Simulation summary

Measurements on bulk TaNO (C2/m) find an optical gap of 2.15 eV (roughly, at an unstated temperature). When the (001) surface of γ-TaNO (6.4 Å thick layer) is calculated with PBE, the calculated energy gap is 2.00 eV.